Calculations on the (11-20) surface of Ga2AlP2As in P3m1 (5.9 Å film) with DFT (PBE) yield an ionization energy of 5.39 eV.
Calculations on a freestanding sheet of hexagonal GaTe (layer count 3) with r2SCAN+rVV10 yield an ionization energy of 4.91 eV. When GaTe (C2/m) is measured, the ionisation energy is 4.95 eV.
Calculations on the (001) surface of BaCO₃ in Pnma, No. 62 (film 4.4 angstroms in thickness) with DFT-LDA yield an ionization energy of 4.81 eV.
Calculations on a freestanding sheet of rhombohedral MoS₂ (layer count 2) with PBE+D3(BJ) (remark: doubtful) yield an ionization energy of 5.34 eV. In the lab, MoS2 (2H monolayer, P63/mmc) shows an ionisation energy of 6.02 eV (monolayer, UPS).
Calculations on the (101̄0) surface of HgS (mercury sulfide) in P6₃mc, No. 186 (film 10.8 angstroms in thickness) with DFT (PBEsol) yield an ionization energy of 5.04 eV. Experimentally, HgS (phase not stated) has an ionisation energy of 5.9 eV (photoelectric threshold).
Calculations on the (001) surface of trirutile-type Ta₂MgO₆ (film 4.6 angstroms in thickness) with PBE0@PBE yield an ionization energy of 8.99 eV.
With DFT-LDA, we obtain for the (112̄0) surface of GeSi₃C₃Sn in R3m, No. 160 (film 6.7 angstroms in thickness) an ionization energy of 4.66 eV.
Calculations on the (100) surface of CdHgS2 in Pca21 (7.2 Å film) with DFT (PBEsol) yield an ionization energy of 5.78 eV.
With r2SCAN meta-GGA, we obtain for the (110) surface of ZrSSe in Imma, No. 74 (film 5.3 angstroms in thickness) an ionization energy of 6.03 eV.
With DFT (PBE), we obtain for the (112̄0) surface of MgCdZnO₃ (magnesium cadmium zinc oxide) in P3m1, No. 156 (film 9.4 angstroms in thickness) an ionization energy of 5.11 eV.
Calculations on a freestanding sheet of ordered Hf₀.₅Zr₀.₅Se₂ in C2/m, No. 12 (layer count 2) with HSE06@PBE yield an ionization energy of 6.00 eV.
With r2SCAN meta-GGA, we obtain for a thin film exposing the (112̄0) face of ordered Cd₀.₂₅Zn₀.₇₅S (~8 Å thick, indexed on the ordered crystal's axes, outermost S replaced by Te) an ionization energy of 6.24 eV.
With r2SCAN meta-GGA, we obtain for the (010) surface of delta-PbCsI₃ (film 9.5 angstroms in thickness) an ionization energy of 5.88 eV. In the lab, PbCsI3 (orthorhombic perovskite, Pnma) shows an ionisation energy of 6.25 eV (film, UPS with fitted band onset).
With DFT (PBE), we obtain for the (010) surface of arsenopyrite FeAsS (film 5.6 angstroms in thickness) (remark: doubtful) an ionization energy of 4.96 eV.
With PBE+D3(BJ)+SOC, we obtain for a freestanding sheet of SnSSe in P3̄m1, No. 164 (layer count 3) (remark: doubtful) an ionization energy of 6.22 eV.
Calculations on the (010) surface of Zn₃Hg₂S₄Se in Imm2, No. 44 (film 4.0 angstroms in thickness) with r2SCAN+D4 yield an ionization energy of 5.46 eV.
Calculations on a sheet of Bi2S3 in R-3m (1 layer) with rev-vdW-DF2 yield an ionization energy of 6.59 eV.
Calculations on a freestanding sheet of ordered SnS₀.₅Se₁.₅ in Pm, No. 6 (layer count 2) with PBE+D3(BJ) (remark: doubtful) yield an ionization energy of 6.07 eV.
Calculations on the (001) surface of pyrite FeS₂ (film 5.3 angstroms in thickness) with PW91 (remark: doubtful) yield an ionization energy of 4.92 eV.
With DFT-LDA, we obtain for the (10-10) surface of wurtzite AlN in P63mc (8.1 Å film) an ionization energy of 5.89 eV. Measurements on AlN (P63mc) find an ionisation energy of 9.5 eV (air-exposed epitaxial film, unchanged after sputter and anneal, synchrotron ARUPS).
Calculations on the (112̄0) surface of SrPbF₄ (strontium lead fluoride) in R3̄m, No. 166 (film 8.3 angstroms in thickness) with DFT (PBE) yield an ionization energy of 6.04 eV.
Calculations on the (001) surface of cassiterite (SnO₂) (film 6.4 angstroms in thickness) with r2SCAN meta-GGA yield an ionization energy of 7.18 eV. In experiments on SnO2 (rutile, P42/mnm), the ionisation energy is 8.5 eV.
Calculations on the (010) surface of ordered Ge₀.₂₅Si₀.₇₅O₂ in Immm, No. 71 (film 9.0 angstroms in thickness) with LAK yield an ionization energy of 8.17 eV.
With DFT (PBEsol), we obtain for the (110) surface of CaCl₂ (calcium chloride) in Fm3̄m, No. 225 (film 11.7 angstroms in thickness) an ionization energy of 6.18 eV.
Calculations on a sheet of MoSSe in P-3m1 (2 layers) with PBE+D3(BJ) yield an ionization energy of 4.58 eV.
Calculations on the (112̄0) surface of ordered Sn₀.₂₅Si₀.₂₅Ge₀.₅ in R3m, No. 160 (6.3 Å slab, dangling bonds saturated with H) with DFT (PBE) yield an ionization energy of 4.74 eV.
Calculations on a freestanding sheet of PbBr₂ (lead bromide) in Cmce, No. 64 (layer count 3) with r2SCAN+rVV10 yield an ionization energy of 7.14 eV.
Calculations on the (110) surface of BC8 Sn (8.4 Å slab, dangling bonds saturated with H) with DFT (PBEsol) yield an ionization energy of 4.47 eV.
Calculations on the (100) surface of stishovite (SiO₂) in P4₂/mnm, No. 136 (film 8.4 angstroms in thickness) with HSE06@PBE yield an ionization energy of 10.05 eV. As measured, SiO2 (amorphous) has an ionisation energy of 9.4 eV.
With DFT (PBEsol), we obtain for the (100) surface of Al₃As₂Sb in Imm2, No. 44 (film 8.3 angstroms in thickness) an ionization energy of 5.22 eV.
With DFT (PBEsol), we obtain for a freestanding sheet of MoSeTe (remark: doubtful) an ionization energy of 5.54 eV.
With HSE06@PBE, we obtain for the (100) surface of In₂GaN₃ (indium gallium nitride) in Cmc2₁, No. 36 (film 15.6 angstroms in thickness) an ionization energy of 5.89 eV.